Calculated properties

When CuCl2 (C2/m) is measured, a = 6.904, b = 3.3, c = 6.824 Å (298 K, powder X-ray diffraction, on the paper's own axes). When tolbachite (copper(II) chloride) is calculated with optB86b-vdW, the cell parameter a is 6.883 Å, the b is 3.296 Å, the cell parameter along the c axis is 6.638 Å and the β is 120.87 deg.
Experiment gives Ni2B (I4/mcm) a = 4.99, c = 4.244 Å (CuAl2 type). We ran RPBE on tetragonal dinickel boride (space group I4/mcm, tetragonal) and found that its cell parameter a is 5.010 Å and its cell parameter along the c axis is 4.300 Å.
As measured, CrOCl (Pmmn) has a = 3.179 Å (on the paper's own axes). When orthorhombic chromium(III) oxychloride (space group Pmmn, orthorhombic) is calculated with RPBE (remark: it relaxed far from the starting structure), the cell parameter a is 3.246 Å, the b is 3.923 Å and the cell parameter along the c axis is 9.358 Å.
In experiments on Bi2O2(SeO3) (Aem2), a = 11.425, b = 16.244, c = 5.487 Å (293 K, diffraction, on the paper's own axes). When alpha-Bi2O2(SeO3) is calculated with BLYP, the cell parameter a is 11.999 Å, the b is 17.090 Å and the cell parameter along the c axis is 5.647 Å.
Experiment gives LiPd2Ge (Fm-3m) a = 6.008 Å (Heusler L21, 300 K, powder XRD). When Heusler LiPd2Ge (space group Fm-3m) is calculated with rev-vdW-DF2, the cell parameter a is 6.042 Å.
Experiment gives BiMn2O5 (Pbam) a = 7.54, b = 8.534, c = 5.766 Å (diffraction, on the paper's own axes). When mullite-type BiMn2O5 is calculated with PBE+U, the cell parameter a is 7.692 Å, the b is 8.638 Å and the cell parameter along the c axis is 5.868 Å.
Experimentally, SrSiO3 (C2/c) has a = 12.305, b = 7.129, c = 10.861 Å (single crystal, single-crystal diffraction, on the paper's own axes). When α-strontium metasilicate (space group C2/c, monoclinic) is calculated with DFT (PBE), the cell parameter a is 12.483 Å, the b is 7.232 Å, the cell parameter along the c axis is 10.981 Å and the β is 111.68 deg.
In the lab, ZrC (Fm-3m) shows a = 4.688 Å. When rock-salt zirconium carbide is calculated with revPBE, the cell parameter a is 4.726 Å.
As measured, GaN (P63mc) has a = 3.189, c = 5.186 Å (wurtzite, single crystal, 5e+19 carriers per cm³, 298 K, high-pressure grown platelets). When hexagonal gallium nitride is calculated with r2SCAN0, the cell parameter a is 3.166 Å and the cell parameter along the c axis is 5.147 Å.
Measurements on Tl3TaS4 (I-43m) find a = 7.67 Å (diffraction). When cubic Tl3TaS4 (space group I-43m, cubic) is calculated with MS2, the cell parameter a is 7.688 Å.
As measured, KF (Fm-3m) has a = 5.33 Å. We ran hybrid DFT (HSE06) on B1 potassium fluoride and found that its cell parameter a is 5.368 Å.
Measurements on CsF (Fm-3m) find a = 6 Å (rock-salt). We ran DFT (PBEsol) on rock-salt cesium fluoride and found that its cell parameter a is 5.956 Å.